DFT results

GGA-PBE gives Cs2AuSb (cesium gold antimonide) (space group Cmcm) an average volume per atom of 44 Å^3/atom.
r²SCAN gives PdHfF6 (palladium hafnium fluoride) (space group R-3) an average volume per atom of 15 Å^3/atom.
r2SCAN0 predicts that CsBeF3 (cesium beryllium fluoride) (space group Pnma) has an average volume per atom of 18 Å^3/atom. In the lab, it shows a volume of 18.54 Å³/atom (diffraction).
GGA-PBE predicts that Er3Mo2B10 (erbium molybdenum boride) (space group P2/m) has an average volume per atom of 11 Å^3/atom.
r²SCAN predicts that LiCuO2 (lithium copper oxide) (space group P42/mmc) has an average volume per atom of 10 Å^3/atom.
r²SCAN gives PdAuPb intermetallic (space group Pnma) an average volume per atom of 20 Å^3/atom.
r²SCAN predicts that NaBa2ScO2(O2)2 (space group C2) has an average volume per atom of 15 Å^3/atom.
r2SCAN+rVV10 predicts that Ge5As2S8 (space group Cm) (non-spin-polarized) has an average volume per atom of 22 Å^3/atom.
r²SCAN predicts that CsF2 (space group I4/mmm) has an average volume per atom of 23 Å^3/atom.
r2SCAN+U gives Cr2O11S2 (space group P-1) an average volume per atom of 12 Å^3/atom.
r2SCAN+U+rVV10 predicts that BaVHO2 (space group Cmcm) has an average volume per atom of 13 Å^3/atom.
r²SCAN predicts that Tl2AgAuS2 (thallium silver gold sulfide) (space group C2/c) has an average volume per atom of 26 Å^3/atom.
r2SCAN+rVV10 predicts that Ti3Bi intermetallic (space group P4/mmm) has an average volume per atom of 19 Å^3/atom.
GGA-PBE predicts that ZrI2Cl2 (space group Cmmm) has an average volume per atom of 40 Å^3/atom.
r2SCAN+U gives Na3Mn2O5 (sodium manganese oxide) (space group P-1) an average volume per atom of 10 Å^3/atom.
r2SCAN+rVV10 gives KGdGeS4 (space group P21) an average volume per atom of 25 Å^3/atom.